Computed values

1. Cd2Zn3S2Se3 in R3m, +2% biaxial strain in the (11-20) plane, other dimensions held: r²SCAN strain energy 8.361 meV/atom, average of the two in-plane principal stresses (tension taken as positive) 2.699 GPa
2. tetragonal ZnRb₂GeSe₄ in I4̄2m, -3% biaxial strain in the (100) plane: r²SCAN atomic volume 27.3 A^3/atom
3. monoclinic SnIrS in P2₁/c: SevenNet-0+D3(BJ) (machine-learned potential) bulk elastic modulus 134 GPa
4. trigonal SnCSi in P3m1: HSE computed bandgap 0.00 eV
5. tetragonal GaAlIn₂Se₄ in I4̄2m: GGA-PBEsol atomic volume 24.8 A^3/atom
6. chalcopyrite AlAgS₂: HSE computed bandgap 3.19 eV; vs experimental value: band gap = 3.13 eV (single crystal, room-temperature gap)
7. stannite SnAg₂ZnTe₄: MACE-MPA-0 (machine-learned potential) lowest ω_opt(Γ) (< 0 if imaginary) 33.95 cm-1
8. trigonal Mg₂SrPAs in P3m1: GGA-PBEsol elastic stiffness constant C13 27.95 GPa, elastic stiffness constant C33 94.64 GPa, elastic stiffness constant C44 44.95 GPa, Poisson's ratio (Voigt–Reuss–Hill average) 0.204, longitudinal sound velocity v_l (polycrystalline) 5.608 km/s, transverse wave speed c_T in a polycrystalline solid 3.420 km/s